First-principles data

NiNaCsF6 (F-43m) by PBE → mean electron mass 3.92 electron masses
Ni16Gd6Ge7 (Fm-3m) by PBE+U → net moment 1.52 μB per atom
GaInAsSb (C2/m), at 2 GPa by PBE → theoretical band gap 0.00 eV
ordered Ba0.5Sr0.5TiO3 (Imm2), (010) plane strained biaxially by +3.6%, remaining dimensions unchanged by PBE → mean distance to the nearest neighbour 2.042 Å, shortest distance from Ba to its first shell of neighbours 2.771 Å, longest distance from Ba to its first shell of neighbours 3.167 Å
ZnCdSiO4 (Imma) by PBEsol (remark: doubtful) → hole mass (harmonic mean over directions) 1.450 m_e
B2 AlCo (Pm-3m) by r2SCAN → density of states within about 0.2 eV of the Fermi level 0.354 states/eV per atom, mean Fermi velocity 3.015 10⁵ m/s
zinc-blende GaP (F-43m) by PBEsol (remark: without LO-TO splitting) → top optical phonon 357 cm⁻¹ [measured: highest zone-centre phonon 364.8 cm⁻¹ (far-infrared ellipsometry)]
Zn4SnSiO8 (I-4) by rigid-ion Morse (force field) → lowest optical phonon at the zone centre (negative if imaginary) 95.28 cm⁻¹
Al2CuAg (P4mm) by LDA → density of states within about 0.2 eV of the Fermi level 0.352 states/eV per atom
LiCl (P63/mmc) by r2SCAN → density 2.014 g/cm³, mean distance to the nearest neighbour 2.604 Å, lattice constant a 3.524 Å, lattice constant c 6.499 Å, shortest distance from Li to another atom 2.604 Å [measured: LiCl (Fm-3m): density 2.1 g/cm³ (298 K)]
SbInSe2Te, sheet, under an in-plane biaxial strain of +1% by revPBE+D3(BJ) (remark: doubtful) → electron affinity 4.84 eV
ordered Mg0.5Zn0.5O (P-6m2), (10-10) biaxial strain, ε = -0.75% by PBEsol → theoretical band gap 1.17 eV [measured: Mg0.5Zn0.5O (alloy, P63mc): band gap 4.5 eV (film)]
MgKSb (P4/nmm), (001) biaxial strain, ε = -2% by LDA → theoretical band gap 1.39 eV
VTaO5 (P2/m), (001) biaxial strain, ε = +2% by HSEsol → theoretical smallest direct gap 2.537 eV
anatase HfO2 (I41/amd) by LDA (remark: doubtful: it includes the strain energy of another functional's geometry) → energy relative to the Pbca structure 63.45 meV/atom
Sn6S5Se (Amm2), -2% biaxial strain in the (001) plane by LDA → volume 22.4 Å³ per atom
wurtzite MgS by r2SCAN → volume 22.7 Å³ per atom [measured: MgS (Fm-3m): volume 17.61 Å³/atom (diffraction)]
ordered Mg0.6Zn0.4O (I4/mmm) by PBEsol → mean electron mass 0.27 electron masses
4H-ZnSe (P63mc) by MACE-MPA-0+D3(BJ) (machine-learned potential) → volume 22.9 Å³ per atom [measured: ZnSe (F-43m): volume 22.76 Å³/atom (diffraction)]
A15 PbNb3 by PBEsol (remark: doubtful: the average over energy may be far from the value at the Fermi level itself, and can even change the other way) → density of states within about 0.2 eV of the Fermi level 1.406 states/eV per atom
GaVGe2 (R3m), at 2 GPa by PBE+D3(BJ) → density of states within about 0.2 eV of the Fermi level 0.696 states/eV per atom, mean Fermi velocity 4.324 10⁵ m/s
TiAl2N3 (Pmmn) by WC → theoretical band gap 0.00 eV
ZrSSe, sheet by PBEsol (remark: doubtful) → ionization potential 5.75 eV
Li2TaNbO6 (C2) by r2SCAN → volume 12.0 Å³ per atom